GdRbS2 (R-3m): theory against experiment

Lattice constant a
- calculated, PBEsol: 4.065 Å
- experiment: 4.11 Å (293 K, diffraction)
- experiment: 4.097 Å (293 K, diffraction)

Lattice constant c
- calculated, PBEsol: 22.65 Å
- experiment: 22.88 Å (α-NaFeO2 type, X-ray diffraction)

Volume
- calculated, HSE06: 28.14 Å³/atom
- calculated, r2SCAN: 28.05 Å³/atom
- calculated, PBEsol: 27.01 Å³/atom
- calculated, r2SCAN+rVV10: 27.58 Å³/atom
- calculated, PET-OMat-S (machine-learned potential): 28.38 Å³/atom
- calculated, PBE: 28.38 Å³/atom
- calculated, PET-OMat-S+D3(BJ) (machine-learned potential): 27.22 Å³/atom
- experiment: 27.92 Å³/atom (293 K, diffraction)
- experiment: 27.71 Å³/atom (293 K, diffraction)